Simulation summary

1. CuAu₃, (0001)-oriented film, ~12 Å thick ({0001} of the parent hexagonal lattice), outermost Au replaced by Pd: DFT (r2SCAN) calculated bandgap energy 0.00 eV
2. Hf₃CN₂ in #123, point defect V_N× (site 2 of 3), 48 atoms per supercell, pure elements as reference: r2SCAN+SOC (remark: doubtful: it includes the strain energy of another functional's geometry) energy of formation 3.43 eV
3. Zr5Ag in P4/mmm, (101) surface, 9.2 Å film: v2-sregTM N(E) within ~0.2 eV of EF 1.195 states/eV per atom
4. CrRh2Sn in I4/mmm: DFT (r2SCAN) N(E) within ~0.4 eV of EF 0.514 states/eV per atom, maximum spin magnetic moment on a single atom 3.230 μB
5. ScRbO₂ in #122, (110) surface, film 10.5 angstroms in thickness: r2SCAN+D3(BJ) E_vac − E_VBM 4.50 eV
6. ordered Na₀.₂₅Li₀.₇₅CN in #6: DFT-PBEsol mean bond length at the Li site for 4-fold coordination 2.122 Å, mean bond length at the Na site for 4-fold coordination 2.422 Å
7. AuCoIr₂La₆ in #146, point defect Pd_Au, on 1 of 4 sublattice sites: BEEF-vdW N(E) within ~0.4 eV of EF 0.808 states/eV per atom
8. Ti in #191, point defect Pt_Ti (14-fold site), on 1 of 36 sublattice sites: DFT-PBEsol N(E) within ~0.4 eV of EF 1.155 states/eV per atom
9. MoScO₂ in #166, (11-20) surface, film 7.6 angstroms in thickness: DFT-PBEsol E_surf 0.57 J/m^2
10. Ir₂TaZr in #123, (110) surface, film 4.2 angstroms in thickness: optB88-vdW vacuum work function 3.74 eV
11. In₄Pd₅Hf in #123, (110) surface, film 7.0 angstroms in thickness: DFT-PBEsol (remark: doubtful) N(E) within ~0.2 eV of EF 0.554 states/eV per atom
12. LaAlGe2, (001) film, about 7 Å thick (on the ordered crystal's own axes), with Co for the outermost Al: DFT-PBEsol vacuum work function 3.94 eV
13. ordered Hf₀.₈Zr₀.₂S₀.₈Se₁.₂, point defect Sb_Se (site 4 of 6) in a sheet, Sb doping level: 16.7%: TASK (remark: doubtful) vacuum work function 5.73 eV
14. Na₂HOBr in #11, point defect V_Br×, supercell size: 30 atoms: DFT (r2SCAN) average outward displacement of the defect's nearest neighbors -0.031 Å, maximum atomic displacement in the host lattice 0.051 Å
15. ordered Sn₀.₄Ge₀.₆S₀.₂Se₀.₈ in #8, point defect Al_Sn (next to 6 Se), on 1 of 6 sublattice sites: PET-OMAD-S (machine-learned potential) substitution energy E_sub -0.19 eV
16. UPt3 in P63/mmc: DFT (r2SCAN) magnetic moment 0.47 μB per atom
17. rhombohedral FeBiO₃ in #161, point defect Ni_Fe, on 1 of 6 sublattice sites: DFT (r2SCAN) substitution energy E_sub 2.00 eV
18. ordered Mg₀.₂₅Cd₀.₇₅S₀.₂₅Se₀.₇₅ in #8: PBEsol+D3(BJ) electron effective mass 0.10 m_0
19. NiPdCo₄ in #156, (11-20) surface, film 7.6 angstroms in thickness: hybrid DFT (HSE06) (remark: doubtful: the run may have ended in a false, metastable or unconverged electronic or spin state) vacuum work function 4.43 eV
20. Al₂Mo₃NbC₂ in #156: revTPSS N(E) within ~0.4 eV of EF 0.517 states/eV per atom
21. Sn₂BeMgAs₄ in #82: DFT (r2SCAN) hole effective mass (harmonic mean over directions) 0.178 m_0
22. Nb₂PdSe₆ in #12, point defect As_Se (site 2 of 3), on 1 of 30 sublattice sites: rVV10 substitution energy E_sub 1.21 eV
23. Mn6Sn2CN in C2/m: SevenNet-l3i5 (machine-learned potential) V/N 12.3 Å³/atom
24. Pd₂CaGeSi in #107, (100) surface, film 4.2 angstroms in thickness: DFT-PBEsol (remark: doubtful) N(E) within ~0.2 eV of EF 0.637 states/eV per atom
25. Sc6SnPbS in P3m1: hybrid DFT (HSE06) (remark: doubtful: it includes the strain energy of another functional's geometry) formation energy from the elements -0.74 eV/atom
26. Na₂CsH₂F in #71, (010) surface, film 6.9 angstroms in thickness: r2SCAN+rVV10 E_surf 0.32 J/m^2
27. ordered Hf₀.₅Ti₁.₅CN in #166: HSE12 N(E) within ~0.4 eV of EF 0.238 states/eV per atom
28. α-cristobalite SiO2 in P41212, (001) surface, 5.3 Å film: GW (G0W0@r2SCAN) calculated minimum direct band gap 7.754 eV; vs experimental value: bulk SiO2 (P42/mnm): optical gap = 8.75 eV (single crystal, 290 K, optical absorption threshold)
29. MoV₂ in #139, (110) surface, film 6.4 angstroms in thickness: hybrid DFT (HSE06) calculated bandgap energy 0.00 eV
30. Pd₂WNbSi₂ in #11, (010) surface, film 7.4 angstroms in thickness: DFT (r2SCAN) E_surf 2.31 J/m^2
31. PtScGe in #62, (001) surface, film 3.7 angstroms in thickness: DFT-PBEsol N(E) within ~0.2 eV of EF 0.642 states/eV per atom
32. MnPt₂Fe in #65: DFT (LDA) magnetic moment 1.85 μB per atom